DFT results

- tetragonal Ga2CuPdCa (space group I-4m2, #119), at 7.5 GPa: GGA-PBEsol computed band gap 0.0 eV
- monoclinic GeH3BCl5AsSi (space group P21/m, #11), at 1 GPa: evGW@r2SCAN computed band gap 5.4 eV
- rhombohedral RuLaBa2O6 (space group R-3, #148), +2% uniaxial strain along [0001]: HSE computed band gap 2.2 eV
- monoclinic AuSr2AsO6 (space group C2/m, #12), +1.5% biaxial strain in the (010) plane: LMBJ computed band gap 2.6 eV
- trigonal Zr2MoSe3Te3 (space group P3m1, #156): vdW-DF-cx computed band gap 0.0 eV
- AgInCdSiSe4 (space group I-4): HSE computed band gap 1.0 eV
- orthorhombic ordered PbS0.5Se0.5 (space group Pmn21, #31): GGA-PBEsol computed band gap 0.2 eV; vs measured: PbS0.5Se0.5 (alloy, Fm-3m): band gap 0.33 eV (300 K)
- AuS (space group P21/c): LDA (VWN) computed band gap 0.2 eV